Simulation summary

GGA-PBEsol run on In3PAs2(100) slab (space group Imm2), film thickness 6.4 Å finished: calculated bandgap = 0.4 eV; vs lab value: bulk In3PAs2 (alloy, F-43m): band gap 0.7 eV (0 K, transmission edge and photoluminescence)
HSE run on Al3GaO6 (space group R-3) finished: calculated bandgap = 6.8 eV; vs lab value: Al3GaO6 (alloy, R-3c): band gap 7.88 eV (film, XPS energy-loss onset)
GGA-PBE run on CdSe (space group Fm-3m) finished: B0 = 61 GPa; vs lab value: bulk modulus 74 GPa (6-coordinate, high-pressure phase)
LAK run on Ge2SiC (space group P-4m2), Sb(Ge), 1 out of 16 (remark: doubtful: it includes the strain energy of another functional's geometry) finished: substitutional energy = 1.3 eV
HSE06@PBE run on HfGeO4(100) slab (space group Cmmm), film thickness 6.5 Å finished: calculated bandgap = 3.4 eV
GGA-PBE run on Ge2MoCrTe6 (space group R3) finished: magnetization M = 0.5 μ_B/atom
LDA run on rhombohedral In2O3(0001) slab, film thickness 7.3 Å finished: calculated bandgap = 1.7 eV; vs lab value: bulk In2O3 (corundum type, R-3c): band gap 3.0 eV (approximate)
GGA-PBE run on NiW(110) slab (space group P4/mmm), film thickness 5.6 Å finished: N(E) within ~0.2 eV of EF = 1.047 states/eV per atom
GGA-PBEsol run on ScInN2 (space group R-3m), (11-20) surface, 4.9 Å film finished: vacuum work function = 4.0 eV
r²SCAN run on InNaTe2 (space group I4/mcm) finished: reciprocal of the direction-averaged inverse hole effective mass = 0.517 m_e
GGA-PBEsol run on TiHfPbSrO6 (space group Pmmm) finished: reciprocal of the direction-averaged inverse hole effective mass = 0.483 m_e
r²SCAN run on SnMg2GeO6 (space group R3), neutral V(O) (site 2 of 2), 40-atom supercell, elemental reference states finished: energy of formation = 5.2 eV
GGA-PBE run on Cd4YSbS2O2 (space group P4/mmm) finished: V/N = 22 Å³/atom
GGA-PBE run on MoWS2Se2 (space group P-6m2), at a (0001) biaxial strain of -1.5%, indices referred to the ordered structure's axes finished: calculated widest gap in the density of states around EF = 0.858 eV, calculated energy gap between occupied and unoccupied states = 0.858 eV; vs lab value: MoWS2Se2 (alloy, P63/mmc): optical gap 1.74 eV (nanostructure, UV-Vis absorbance)
GGA-PBEsol run on hexagonal Ta2N(10-10) slab (space group P-31m), film thickness 9.1 Å finished: avg. NN distance rNN = 2.091 angstrom, slab thickness between the outermost nuclei = 7.596 angstrom, shortest interatomic distance = 1.998 angstrom
GFN1-xTB (tight binding) run on W3NbS7Se (space group P3m1) finished: N(E) within ~0.4 eV of EF = 0.251 states/eV per atom